| compound | space group | system | method | result | experiment |
|---|---|---|---|---|---|
| cotunnite-type zirconia | Pnma | compare: structure | RPBE | volume calculated with the RPBE functional 10.58 Å³/atom; formation energy computed using the RPBE functional -3.081 eV/atom | ZrO2 (P21/c): volume = 11.72 Å³/atom (diffraction); ZrO2 (baddeleyite, P21/c): formation enthalpy = -258.2 kcal/mol |
| RbLu₂ScO₅ | R3m | - | G0W0 with spin-orbit coupling | calculated energy gap 4.88 eV | - |
| HfNb2Ge2 | P4/mbm | - | DFT-r2SCAN | modulus of elasticity in shear 107 GPa; modulus of elasticity 267 GPa | - |
| K₂AgVSe₄ | Fddd | nonmagnetic calculation | r2SCAN+rVV10 | formation energy per atom -0.99 eV/atom | - |
| Mg₈Zr₂As₃Se₇ | R3m | nonmagnetic calculation | r2SCAN+rVV10 | formation energy per atom -1.35 eV/atom | - |
| Ca₂Au₂Pb | P4/mbm | - | DFT-r2SCAN | V/N 24.9 Å³/atom | volume = 24.72 Å³/atom (293 K, diffraction) |
| Ag₂Au₄S₃ | Pnn2 | - | r2SCAN+rVV10 | ρ_calc 9.13 g/cm^3; energy above the convex hull of competing phases 19 meV/atom; cohesive energy 3.50 eV/atom | - |
| LiVF3 | Fddd | - | r2SCAN+rVV10 | formation energy per atom -3.07 eV/atom | - |
| rock-salt rubidium iodide | - | - | DFT-r2SCAN | ε_∞ (r2SCAN) 2.70 | electronic permittivity = 2.6 (square of refractive index) |
| TlInBr2 | R-3m | - | DFT-HSE06 | calculated E_g (direct) 2.26 eV | - |
| β-NaFeO2-type lithium thioindate | - | - | a fit to the RPA's screening (on r2SCAN's bands) | inverse screening radius 1.19 Å⁻¹ | - |
| NaLiFe2S4 | P21 | - | DFT-r2SCAN | formation energy per atom -0.92 eV/atom | - |
| LaGdFeC₂ | Pnma | - | DFT-PBE | maximum magnetic moment on an individual atom 6.86 μ_B; spontaneous magnetization 1.07 T; magnitude of the spin polarization at the Fermi level 29 %; energy gain of the FM state over the most stable alternative spin configuration 2 meV per magnetic atom | - |
| Cs₃NiCl₅ | Cmcm | - | r2SCAN+U | calculated energy gap 3.02 eV | - |
| RbAlS₂ | I-4 | - | r2SCAN+rVV10 | formation energy per atom -1.46 eV/atom | - |
| MnNi₆GeTe | Amm2 | - | r2SCAN+rVV10 | ρ_calc 8.44 g/cm^3; energy above the convex hull of competing phases 48 meV/atom; cohesive energy 4.60 eV/atom; D(E_F) 0.54 per eV per atom | - |